Calculated properties

Formula	Symmetry	experimental value	Functional	Remark	Result
Pd4ZnCuAl2	Cmmm	-	HSE	-	mean atomic volume 13.9 Å³ per atom
SrCa$_{2}$Cd$_{3}$O$_{6}$	C2/m, #12	-	MACE-MPA-0+D3(BJ) (machine-learned potential)	-	Voigt–Reuss–Hill shear modulus 53.98 GPa; VRH-averaged elastic modulus E 139.2 GPa; maximum phonon frequency at Γ (simulation cell) 456.0 1/cm; ΔE$_{mix}$ vs. C2/m SrCa$_{5}$O$_{6}$ and C2/m SrCd$_{5}$O$_{6}$ -12.79 meV per atom; Poisson's ratio (Hill) 0.289; aggregate compressional wave velocity V$_{P}$ 5.532 km s⁻¹
ordered Sr$_{0.25}$Ca$_{0.75}$Te$_{0.25}$S$_{0.75}$	Amm2, #38	-	r²SCAN	-	hole effective mass m$_{h}$* harmonically averaged over directions 0.470 m_e; maximum phonon frequency at Γ (simulation cell) 262.4 1/cm; ΔE$_{mix}$ vs. Cmmm SrCa$_{3}$S$_{4}$ and Cmmm SrCa$_{3}$Te$_{4}$ 65.49 meV per atom
ordered AlP$_{0.875}$As$_{0.125}$	F$\bar{4}$3m, #216	-	PET-MAD-S 1.6+D3(BJ) (machine-learned potential)	-	formation energy per atom -0.70 eV/atom
InNbO$_{4}$	F$\bar{4}$3m, #216	-	mBEEF	-	theoretical E$_{gap}$ 4.84 eV
CrNb$_{2}$CN$_{2}$	Immm, #71	-	r²SCAN	-	total magnetic moment per atom 0.00 μB per atom
Li$_{2}$NaAuO	P4/mmm, #123	-	GGA-PBEsol	doubtful	average electron effective mass 0.29 m_e
LiCuInAlTe4	I-4	-	GGA-PBEsol	-	mean atomic volume 29.3 Å³ per atom
H₂OSSe₂Y₂	Pm	-	r²SCAN	-	average electronic part of the relative permittivity 5.452; mean long-wavelength refractive index 2.335
9R-ZnS	R3m, #160	ZnS (cubic, F-43m): electronic permittivity = 5.1 (298 K); ZnS (phase not stated): refractive index = 2.4 (at 532 nm); ZnS (wurtzite, P63mc): size of the birefringence = 0.004 (single crystal, at 1400 nm)	GGA-PBEsol	-	frequency of the lowest Γ-point optical mode (negative values denote imaginary frequencies) 63.77 1/cm; average electronic part of the relative permittivity 6.046; mean long-wavelength refractive index 2.459; refractive index difference n$_{e}$ − n$_{o}$ 0.017
FeO	P4$_{2}$/mmc, #131	FeO (R-3m): volume = 10.05 Å³/atom (10 K, diffraction)	r²SCAN	not the ground state; doubtful: the cell isn't fully relaxed	mean atomic volume 10.1 Å³ per atom
Nb$_{3}$WB$_{4}$	Cm, #8	-	HISS	-	mean atomic volume 10.9 Å³ per atom